Computed values

## Mn3RuY2 (R-3m)
r²SCAN results
average volume per atom: 18.7 A^3/atom

## RbS3Ta (P63mc)
r2SCAN+rVV10 results
average volume per atom: 25.8 A^3/atom

## CoF7FeK (Imma)
r2SCAN+U results
average volume per atom: 15.3 A^3/atom

## MnSn (P4/mmm)
r²SCAN results
average volume per atom: 19.9 A^3/atom

## ordered BaAs0.5P2.5 (Cm)
r2SCAN+rVV10 results
average volume per atom: 24.8 A^3/atom

## HfSe2 (Pnnm)
GGA-PBE results
average volume per atom: 25.5 A^3/atom

## FeGeKO4 (P63)
r2SCAN+U results
average volume per atom: 16.4 A^3/atom

## CsPt2Se3 (R-3m)
r2SCAN+rVV10 results
average volume per atom: 27.9 A^3/atom

## CO3Pb (P213)
r²SCAN results
average volume per atom: 14.2 A^3/atom
measured: CO3Pb (Pnma): volume 13.50 Å³/atom (diffraction)

## FGdO3Te (P21/m)
r²SCAN results
average volume per atom: 18.4 A^3/atom

## Ir3Ni4Pt2Ta3 (P-1)
r²SCAN results
average volume per atom: 13.9 A^3/atom

## B2OsRu (Imm2)
r²SCAN results
average volume per atom: 10.2 A^3/atom

## AlPO4·2H2O (P21/c)
r2SCAN+rVV10 results
average volume per atom: 8.5 A^3/atom
measured: volume 8.68 Å³/atom (diffraction)

## CrO6U (C2/c)
r2SCAN+U results
average volume per atom: 17.6 A^3/atom

## AlPO4 (P21)
r²SCAN results
average volume per atom: 15.3 A^3/atom
measured: AlPO4 (P3121): volume 12.86 Å³/atom (diffraction)

## BaS6Th (Pm-3)
HSE results
average volume per atom: 22.1 A^3/atom

## CoPd4Sr (Cmmm)
r²SCAN results
average volume per atom: 18.1 A^3/atom

## Li4MnFe3O8 (C2/m)
r2SCAN+U results
average volume per atom: 9.1 A^3/atom

## CuAu-ordered Ga0.5Al0.5As
r2SCAN+rVV10 results
average volume per atom: 22.6 A^3/atom

## Ag5I6Li (P3m1)
r2SCAN+rVV10 results
average volume per atom: 32.0 A^3/atom

## Al3C3Ce2Cr4 (C2/m)
r²SCAN results
average volume per atom: 14.3 A^3/atom

## FOTl (C2/c)
r²SCAN results
average volume per atom: 14.2 A^3/atom

## MgP2Sn (Pna21)
r²SCAN results
average volume per atom: 25.1 A^3/atom

## AsCsMn2S (Cmcm)
GGA-PBE results
average volume per atom: 24.7 A^3/atom